First-principles data

r²SCAN run on Ba₃Bi₄RhSc (space group C2/m) finished: formation energy from the elements = -0.87 eV atom⁻¹
r2SCAN+rVV10 run on NO₅Ta (space group Pnma) finished: cell volume per atom = 13.8 Å³ per atom
r2SCAN+U+rVV10 run on Cu₄LiMg₂₇O₃₂ (space group Pm3̄m) finished: largest local moment = 0.87 μB, μ_0M_s = 0.10 T, energy by which FM order is favored over the best competing order = 3.5 meV per magnetic atom
r²SCAN run on PdSc2O4 (space group Cmce) finished: density = 5.06 g/cm3, ΔE vs. competing phases = 97 meV per atom, cohesive energy (E_coh) = 6.19 eV atom⁻¹
r2SCAN+U+rVV10 run on CoMoO₆Te (space group P2₁2₁2) finished: magnetic moment per atom = 0.00 μB per atom
r²SCAN run on PtGa (space group P213), (110) surface finished: workfunction = 4.80 eV
the learned potential PET-MAD, at its own relaxed structure and not DFT's run on O₅Pb₂Zr (space group Cc) finished: volume after relaxation with a machine learning potential = 14.69 Å³ per atom, E_f (MLIP energies, MLIP-relaxed geometries) = -1.950 eV atom⁻¹, formation energy with respect to competing phases, with relaxations and energies from the same ML interatomic potential = 152 meV per atom
r2SCAN+rVV10 run on CrHfTe₄ (space group P2/m) finished: formation energy from the elements = -0.65 eV atom⁻¹
r²SCAN run on FeNbSn₄ (space group P4/nbm) finished: largest local moment = 2.65 μB, μ_0M_s = 0.00 T, abs(P(EF)) = 0.00 %, energy by which FM order is favored over the best competing order = -98.4 meV per magnetic atom
r²SCAN run on Fe₅Y (space group F4̄3m) finished: magnetic moment per atom = 2.04 μB per atom
r2SCAN+rVV10 run on AgBiSr (space group Pnma) finished: cell volume per atom = 28.7 Å³ per atom; vs experimental value: AgBiSr (P63/mmc): volume 29.10 Å³/atom (diffraction)
r2SCAN+rVV10 run on In₃Li₃Sn₅ (space group P4̄2m), (0 0 1)-oriented surface finished: γ_surf = 0.72 J/m2
r²SCAN run on Lu3O4 (space group Fd-3m) finished: density = 9.59 g/cm3, ΔE vs. competing phases = 237 meV per atom, cohesive energy (E_coh) = 6.92 eV atom⁻¹, density of states at the Fermi level = 0.51 per eV per atom
r2SCAN+rVV10 run on Mg₂Sc₂Se₅ (space group C2/m) finished: formation energy from the elements = -1.73 eV atom⁻¹
HSE run on Fe3O2F5 (space group P21/c) finished: calculated direct band gap = 4.01 eV, density = 4.18 g/cm3, ΔE vs. competing phases = 36 meV per atom
r²SCAN run on AuNO3 (space group Cmcm) finished: calculated energy band gap = 1.00 eV